DFT results

formula, symmetry, system, functional, remark, ΔHf [eV per atom], measured
GaAlNP, "Pmm2, No. 25", -, PBE+D3(BJ), doubtful: it includes the strain energy of another functional's geometry, -0.52, -
CaLuScTe₂Se₂, "P2/m, No. 10", -, optB88-vdW, -, -1.69, -
barium zirconium tin oxide Ba₃ZrSn₂O₉, "P4/mmm, No. 123", -, PBE, -, -2.58, -
InAuB₂C₂, "P-3m1, No. 164", -, r2SCAN+rVV10, doubtful: it relaxed to a cell whose proportions differ from the given one's by over 8%, 0.42, -
Ge3SSeTe, P3m1, -, WC, doubtful: it includes the strain energy of another functional's geometry, -0.19, -
intermetallic AlCu, "P-1, No. 2", -, SevenNet-0 (machine-learned potential), -, -0.23, AlCu (C2/m): formation enthalpy = -9.8 kcal/mol (298 K)
calcium carbonate (CaCO₃), "Pnma, No. 62", -, SCAN, doubtful: it includes the strain energy of another functional's geometry, -2.49, formation enthalpy = -1207 kJ/mol (orthorhombic)
Y3Sc4InN8, Pm, -, PW91, doubtful: it includes the strain energy of another functional's geometry, -1.57, -
intermetallic Mn₂GaAl₂Pb, "P4mm, No. 99", -, PET-OMat-S (machine-learned potential), -, 0.02, -
bismuth telluroiodide (BiTeI), "P6₃mc, No. 186", -, rVV10, -, -0.53, "BiTeI (P3m1): formation enthalpy = -82.58 kJ/mol (298 K, EMF data of Aliev and Babanly 2008)"
LiCa2ReO6, Fm-3m, -, MACE-MPA-0 (machine-learned potential), -, -2.38, -
NbW2MoSe8, Pmm2, -, r2SCAN+D3(BJ), -, -0.74, -
WAsBr, "P3m1, No. 156", -, PBEsol, doubtful: it includes the strain energy of another functional's geometry, 0.06, -
ZrNbSi4, Amm2, -, LAK, doubtful: it includes the strain energy of another functional's geometry, -0.40, -
tin zirconium sulfide Sn₂ZrS₆, "P-3m1, No. 164", -, PET-OMat-S+D3(BJ) (machine-learned potential), -, -0.92, -
Na2ZrMoO6, R3, -, LAK, doubtful: it includes the strain energy of another functional's geometry, -2.69, -
thallium osmium bromide Tl₂OsBr₆, "Fm-3m, No. 225", -, PBEsol, -, -0.60, -
strontium manganese osmium oxide Sr₂MnOsO₆, "I4/m, No. 87", -, PBE+U, -, -2.42, -
Ga₂Al₂P₃As, "Cm, No. 8", -, LDA, doubtful: it includes the strain energy of another functional's geometry, -0.44, -
molybdenum titanium sulfide MoTiS₄, "Cmmm, No. 65", -, r2SCAN, -, -0.95, -
Al₃B₃N₅Sb, "P3m1, No. 156", -, TPSS, doubtful: it includes the strain energy of another functional's geometry, -0.11, -
Al₄C₂Si, "R3m, No. 160", -, PBE, -, 0.18, -
intermetallic ZnSn₃, "P6₃/mmc, No. 194", -, RPBE, doubtful: it includes the strain energy of another functional's geometry, 0.16, -
cesium lead copper bromide Cs₂PbCuBr₆, "Fm-3m, No. 225", -, r2SCAN, -, -1.40, -
gallium aluminum antimonide GaAl₂Sb₃, "P3m1, No. 156", -, PBE, doubtful: it includes the strain energy of another functional's geometry, -0.17, -
cadmium copper oxide Cd₃CuO₄, "C2/m, No. 12", -, r2SCAN, doubtful: it includes the strain energy of another functional's geometry, -1.01, -
gallium aluminum nitride GaAlN₂, "Cm, No. 8", Cm order with 44% unlike pairs, PBEsol, -, -1.07, -
half-Heusler TiNiGe, "F-43m, No. 216", -, PBEsol, -, -0.74, -
4H-SiC, P63mc, started as P63mc, vdW-DF-C09, -, -0.26, formation enthalpy = -66.6 kJ/mol (4H)
SnSi₅Ge₆, "P3m1, No. 156", -, PBEsol, -, 0.06, -
ZrCo4Ga8, I4/mmm, -, PBE, -, -0.31, -
strontium aluminum titanium oxide SrAl₂TiO₆, "P4/mmm, No. 123", -, revTPSS, doubtful: it includes the strain energy of another functional's geometry, -2.70, -